Task: estimate the GW (G0W0 from r²SCAN) result for chalcopyrite CdSiAs2 in I-42d.
Answer: calculated band gap 1.49 eV
As measured, it has a band gap of 1.6 eV (chalcopyrite, 298 K).

Q: What does r2SCAN give for tetragonal Be1 Pd3 in P4/mmm?
A: The volume is 13.0 Å³ per atom.

Q: What does the Bethe-Salpeter equation (on r²SCAN's bands) give for CsUO3Cl in P21/m?
A: The total oscillator strength of the first bright exciton is 0.16 per nm³, the height of the lowest singlet exciton above the lowest triplet is 605.3 meV, the best-polarised oscillator strength of the first bright exciton is 0.5 per nm³, the binding energy of the lowest singlet exciton by the Bethe-Salpeter equation is 1.606 eV and the height of the first bright exciton above the lowest singlet is 154 meV.

Task: estimate the HSE06 result for orthorhombic Br4 Cs2 I2 Pd1 in Imm2.
Answer: calculated least direct gap 0.84 eV

Task: estimate the r²SCAN+rVV10 result for Li2CdBr4 in Pmn21.
Answer: net moment 0.00 μB per atom

Task: estimate the phonons alone in PBEsol, at 300 K result for hexagonal Bi2 Ru1 Zr6 in P-62m.
Answer: mean free path of electrons at 300 K 1.6 nm

Task: estimate the r²SCAN+rVV10 result for orthorhombic B1 C1 Sc1 in Cmcm.
Answer: volume 10.7 Å³ per atom

Task: estimate the HSE06 result for orthorhombic As2 K2 Pt1 in Cmcm.
Answer: calculated band gap 0.86 eV

Task: estimate the phonons alone in r²SCAN, at 300 K result for L12 YPt3 in Pm-3m.
Answer: mean free path of electrons at 300 K in r2SCAN 11.0 nm

Q: What does r2SCAN give for trigonal Be2 C5 V4 in P-3m1?
A: The volume is 8.3 Å³ per atom.

Q: What does r2SCAN give for PdPtSn4 in P4/mmm?
A: The resistivity at 300 K of a square wire 8 nm wide in r2SCAN is 20.4 μΩ cm.

Q: What does HSE06 give for orthorhombic Ag1 S1 Tl1 in Pnma?
A: The energy of formation is -0.26 eV per atom.
When Ag1 S1 Tl1 (Pnma) is measured, the formation enthalpy is -72.91 kJ/mol (298 K, EMF).

Task: estimate the r2SCAN result for CsCl-type HfOs.
Answer: volume 17.1 Å³ per atom
In experiments on HfOs (Pm-3m), the volume is 16.99 Å³/atom (diffraction).

Task: estimate the r²SCAN+rVV10 result for orthorhombic As1 I1 Te1 in Pmn2_1.
Answer: density 5.63 g/cm³, energy above competing phases 44 meV/atom and cohesive energy 2.42 eV/atom

Task: estimate the DD-r²SCANH with spin-orbit coupling result for orthorhombic O4 Pb1 Se1 in Pmn2_1.
Answer: excess of the least direct gap over the band gap by DD-r2SCANH 0.02 eV

Q: What does r²SCAN+rVV10 give for monoclinic Ac1 Li1 Sb2 Se1 in Cm (wavelength: 1064, thickness: 10)?
A: The least plasma energy over polarisations is 0.75 eV, the ratio of the second-greatest to the greatest of the three principal plasma energies is 0.42, the reflectance at 1064 nm is 65 %, the plasmonic quality −ε1/ε2 at 1064 nm is 0.74, the lightness L* is 79 and the redness a* is -3.

Q: What does r2SCAN give for monoclinic As3 Cl1 Hg2 in C2/c?
A: The electronic permittivity is 10.90.

Task: estimate the PBEsol, on the structure from r²SCAN+U result for rhombohedral Ag1 F6 Fe1 Li2 in R3.
Answer: electronic permittivity in PBEsol 3.55

Q: What does r2SCAN give for orthorhombic Bi1 H1 Na4 in Cmc2_1?
A: The energy of formation is -0.41 eV per atom.

Task: estimate the r2SCAN result for cubic Au1 Ga2 Li1 in Fm-3m.
Answer: density 9.06 g/cm³, energy above competing phases 99 meV/atom, cohesive energy 2.96 eV/atom and states at Fermi level 0.23 per eV per atom

Q: What does PBEsol give for Sc2PbC MAX phase?
A: The logarithmic mean energy of the phonons that couple is 18.0 meV and the product of λ and the phonons' mean square energy is 313 meV².

Q: What does the Bethe-Salpeter equation (on r²SCAN's bands) give for monoclinic Cl1 F1 O2 Sb2 in Cm?
A: The binding energy of the lowest singlet exciton by the Bethe-Salpeter equation is 0.423 eV, the height of the first bright exciton above the lowest singlet is 0.000 meV and the height of the lowest singlet exciton above the lowest triplet is 778.6 meV.

Task: estimate the r2SCAN result for NaPd3H2 in P4/mmm.
Answer: density 8.44 g/cm³, cohesive energy 3.17 eV/atom and states at Fermi level 0.26 per eV per atom

Task: estimate the r2SCAN result for hexagonal B2 Pa1 in P6/mmm.
Answer: net moment 0.00 μB per atom